DFT results

| compound | symmetry | functional | result | experiment |
|---|---|---|---|---|
| SrCaGe | F-43m | HSE06 | theoretical least direct gap 0.91 eV; theoretical band gap with spin-orbit coupling 0.89 eV | - |
| hexagonal GaLuO₃ | P6₃cm, No. 185 | r2SCAN0 | theoretical least direct gap 5.82 eV; theoretical band gap with spin-orbit coupling 5.80 eV; density 8.34 g/cm³; energy above competing phases 20 meV/atom | GaLuO3 (phase not stated): density = 8.8 g/cm³ |
| trigonal Al₂Mg₂Se₃Te₂ | P3̄m1, No. 164 | HSE06 | theoretical least direct gap 3.01 eV | - |
| triclinic Se₃Sr₂ | P1̄, No. 2 | HSE06 | theoretical least direct gap 1.89 eV | - |
| monoclinic BiGaSe₃ | P2₁/m, No. 11 | HSE06 | theoretical least direct gap 1.08 eV; theoretical band gap with spin-orbit coupling 0.59 eV | - |
| rhombohedral Cd₄HgTe₅ | R3m, No. 160 | HSE06 | theoretical least direct gap 1.03 eV | Cd4HgTe5 (alloy, F-43m): band gap = 1.05 eV (300 K, optical transmission) |
| monoclinic CuO₆RhSr₃ | C2/c, No. 15 | r2SCAN | theoretical least direct gap 0.28 eV; theoretical band gap with spin-orbit coupling 0.20 eV | - |
| monoclinic F₅SrTl | C2/c, No. 15 | HSE06 | theoretical least direct gap 4.94 eV | - |